First-principles data

* rhombohedral barium titanium oxide, +3% (0001) biaxial strain: rigid-ion Morse (force field) (remark: doubtful) cell volume per atom 13 Å^3/atom [measured: unstrained BaTiO3 (R3m): volume 12.84 Å³/atom (diffraction)]
* InBNP in P3m1: GGA-PBEsol cell volume per atom 14 Å^3/atom